Mn4Nb2O9 (P-3c1) / revPBE / ε_∞ 6.91
rock-salt strontium selenide / PBE / ε_∞ 5.17 [lab value: electronic permittivity = 4.9 (rock-salt)]
rock-salt potassium chloride (Fm-3m) / HSE06+D3 / ε_∞ 2.26 [lab value: electronic permittivity = 2.1 (NaCl type, infrared reflectivity oscillator fit)]
zinc-blende gallium arsenide (F-43m), at the r2SCAN+D4 geometry / r²SCAN / ε_∞ 11.4 [lab value: electronic permittivity = 10.9 (300 K)]
indium(III) telluride (In2Te3) (Imm2), structure relaxed with r2SCAN+rVV10 / r2SCAN+rVV10 with independent particles and HSE06's gap / ε_∞ 9.04
NdAlO3 (R-3c) / revPBE / ε_∞ 4.54
BaDy2CuO5 (Pnma) / PBE+D3 / ε_∞ 6.55
orthoferrite TbFeO3 / HSEsol / ε_∞ 5.08 [lab value: electronic permittivity = 4.81 (orthorhombic perovskite, single crystal, along c, 300 K, infrared reflectivity fit)]